Simulation summary

rhombohedral gallium(II) sulfide [No. 166] by MN12-SX -> computed band gap 2.61 eV; vs experiment: GaS (3-layer polytype, R-3m): band gap = 2.55 eV (film, room-temperature photoluminescence)
rhombohedral indium fluoride [No. 167], (0001) biaxial strain, ε = -0.75% by PBE0@PBE -> computed band gap 7.13 eV; vs experiment: unstrained InF3 (R-3c): band gap = 8.2 eV
IrNiCu3Al5 [Cm], +4.5% shear strain between [100] and [010] by vdW-DF-C09 -> computed band gap 0.00 eV
Fe5Sn2Si [Cmmm], +3% uniaxial strain along [010] by r2SCAN (remark: not the ground state; doubtful: it relaxed to a cell whose proportions differ from the given one's by over 8%) -> computed band gap 0.00 eV
rhombohedral intermetallic Pd₆Ga [No. 148] by HSE06 -> computed band gap 0.00 eV
tetragonal intermetallic Y₂AgZn₄Ga₃ [No. 115] by LDA -> computed band gap 0.00 eV
orthorhombic lanthanum bismuth telluride (La₄Bi₃Te) [No. 65] by HSE06 -> computed band gap 0.00 eV
orthorhombic zirconium triselenide [No. 63], under 1 GPa by HSE06+D3(BJ) -> computed band gap 0.90 eV; vs experiment: ZrSe3 (ZrSe3 type, P21/m) at ambient pressure: optical gap = 1.25 eV
triclinic C₁₀H₁₅N₃O₈ [No. 1] by HSE06+D3 -> computed band gap 5.92 eV
monoclinic Y₄SnPTe₂ [No. 10], P2/m atomic arrangement with 46% mixed pairs by HSEsol -> computed band gap 0.00 eV
Cs3RbK2BiAs [P3m1] by r2SCAN -> computed band gap 0.30 eV
monoclinic C₂H₁₂N₁₂O₄ [No. 15] by HSE06+D3 -> computed band gap 3.50 eV
orthorhombic CsPbI₂Br [No. 47] by PBEsol -> computed band gap 2.09 eV
orthorhombic intermetallic TaVAl₆ [No. 65], (010) biaxial strain, ε = -1% by r2SCAN -> computed band gap 0.00 eV
rhombohedral MnAlBSnO₆ [No. 146], in the unit cell of HgAlBSnO₆ by LDA (remark: doubtful: a control may not isolate what it is meant to, or may not be quite as described) -> computed band gap 0.89 eV
monoclinic InAl₃STe₅ [No. 8], under 4.5 GPa by HSE06 -> computed band gap 1.06 eV
LiZr2Mo [P4/mmm] by WC -> computed band gap 0.00 eV
rhombohedral chromium gallium hafnium selenide (Cr₃GaHfSe₈) [No. 160], 120-degree spin ordering by HSE06 -> computed band gap 1.02 eV
rhombohedral silver(I) arsenate [No. 161], uniaxially strained by -1% along [11-20] by GW (G0W0 from HSE06) -> computed band gap 1.78 eV; vs experiment: unstrained Ag3AsO4 (P-43n): band gap = 1.55 eV (powder, diffuse reflectance)
Pt5Cu3 [P4/mmm] by optB88-vdW -> computed band gap 0.00 eV
trigonal zirconium titanium vanadium sulfide (Zr₂TiVS₈) [No. 164] by BEEF-vdW -> computed band gap 0.00 eV
monoclinic intermetallic Fe₃CoMn₂ [No. 12], (001) biaxial strain, ε = +0.8% by HSEsol -> computed band gap 0.00 eV
BaAlBr6 [Fm-3m], at 6 GPa by MS-B86bl -> computed band gap 0.00 eV
orthorhombic cesium thallium arsenide (Cs₄TlAs₃) [No. 25] by HSE06 -> computed band gap 0.00 eV